Calculated properties

crystal; symmetry; case; experiment; method; remark; result
CeZrO2S2; R3m; -; -; SevenNet-l3i5+D3(BJ) (machine-learned potential); -; min. optical phonon freq. at Γ (imag. as negative) 79.91 cm-1
monoclinic ordered HfS₀.₅Se₁.₅; No. 6; ultrathin sheet, 3 layers; bulk HfS0.5Se1.5 (alloy, P-3m1): band gap = 1.35 eV (300 K, optical absorption edge); r2SCAN+rVV10; -; theoretical direct band gap 0.943 eV
monoclinic ZrTa₂C₃; No. 12; Sc substituting for Zr (Sc_Zr), 25% Sc; -; PBEsol; -; density of states within about 0.4 eV of the Fermi energy 0.271 states/eV per atom
(1 1 0) tetragonal HfTaNbC₃ surface; No. 107; 6.7 Å film; -; r²SCAN; -; density of states within about 0.2 eV of the Fermi energy 0.217 states/eV per atom
Hf₆S₁₀TeSe; -; ultrathin sheet; -; PET-MAD-S 1.6 (machine-learned potential); -; ΔE_mix vs. isostructural 2D Hf₃S₅Se and 2D Hf₃S₅Te -0.188 meV per atom
zinc-blende AlAs; F-43m; neutral Al vacancy, 32-atom cell; -; PBE; doubtful: the moment doesn't fit the electron count, so bands are partly filled on this k-mesh; "net spin magnetization integrated over the cell 1.888 μB; highest spin moment of any atom 0.163 μB"
orthorhombic Mg₄H₇F; No. 38; Ag substituting for Mg (Ag_Mg) (site 1 of 3), 1 in 8; -; r²SCAN; -; "net spin magnetization integrated over the cell 1 μB; highest spin moment of any atom 0.271 μB"
(112̄0) rhombohedral ZnSiAsBi surface; No. 160; 8.3 Å film; -; vdW-DF-C09; -; electron affinity 4.36 eV
Nb2WCN2; Amm2; -; -; r²SCAN; -; theoretical band gap 0.00 eV
monoclinic ordered W₀.₅Mo₀.₅Se₀.₅Te₁.₅; No. 12; ultrathin sheet, 2 layers; -; PW91; -; theoretical direct band gap 1.124 eV
tetragonal CdAl₂S₄ (cadmium thioaluminate); No. 141; -; -; LDA; -; "lattice constant a 7.185 angstrom; unit-cell edge length c 10.15 angstrom"
trigonal Sr₃Zr₂RuO₉; No. 164; -; -; PBE; doubtful: it includes the strain energy of another functional's geometry; enthalpy of formation -2.79 eV atom⁻¹